Al3Fe3Mn4V [Cmcm] by r²SCAN → calculated energy gap 0.0 eV
Cr2AlCsSe4 [F222] by PBE → E_form -0.7 eV per atom
HS2O3Cl3 [P1] by r2SCAN+D4 → V/N 20 Å³/atom
HfHg2F6 [C2/m] by HSE06 → V/N 19 Å³/atom
Zn4BaSiP2 [P4/mmm] by r²SCAN → formation energy with respect to competing phases 84 meV per atom, density of states at the Fermi level 0.12 per eV per atom
ThCr2Si2-type Co2LaSi2 by r²SCAN → E_form -0.7 eV per atom
Rb2AgBSe4 [P-1] by r2SCAN+rVV10 → E_form -0.7 eV per atom
NaMnGeO4 [Pnma] by r2SCAN+U+rVV10 (remark: the magnetic order is undecided) → net magnetic moment μ 0.6 μB per atom
MoRb2Cl4 [I4/mmm] by r2SCAN+rVV10 → E_form -1.8 eV per atom
ThBiGdO2 [Cmce] by r²SCAN → calculated energy gap 0.7 eV
RbCoGe2O6 [C2/c] by r2SCAN+rVV10 → largest atomic magnetic moment 2.90 Bohr magnetons, saturation magnetisation μ_0M_s 0.00 T, energy of the lowest non-ferromagnetic order relative to the ferromagnetic state -64 meV per magnetic atom
Fe3Mn3Si2P [P-62m], double counting: fixed, kelvin: 600 by PBEsol+DMFT at 600 K with a fixed double counting, paramagnetic → DMFT-calculated electronic gap of the paramagnet 0.0 eV, largest long-lived local moment along one axis in paramagnetic DMFT 2.7 Bohr magnetons, largest single-axis instantaneous local moment from dynamical mean-field theory 3.08 Bohr magnetons
ζ-niobium pentoxide by HSE06 → calculated energy gap 4.1 eV; vs measured: Nb2O5 (phase not stated): band gap = 3.4 eV (n-type)
Mg2Cs3Cl7 [I4/mmm] by PBE → V/N 30 Å³/atom; vs measured: volume = 27.95 Å³/atom (diffraction)
AgCsCl2 [Amm2] by r2SCAN+rVV10 → E_form -1.5 eV per atom
Co4LuP3 [P4/mmm] by PBE (remark: metallic, and in good metals electrons carry most of the heat) → average sound velocity vm 3.92 km s⁻¹, fastest elastic wave speed in any crystal direction 6.37 km s⁻¹, minimum acoustic velocity v_min over all propagation directions 3.33 km s⁻¹, polycrystalline acoustic impedance 51.5 MRayl, amorphous limit of the lattice thermal conductivity at room temperature from the Cahill model 1.15 W/(m K)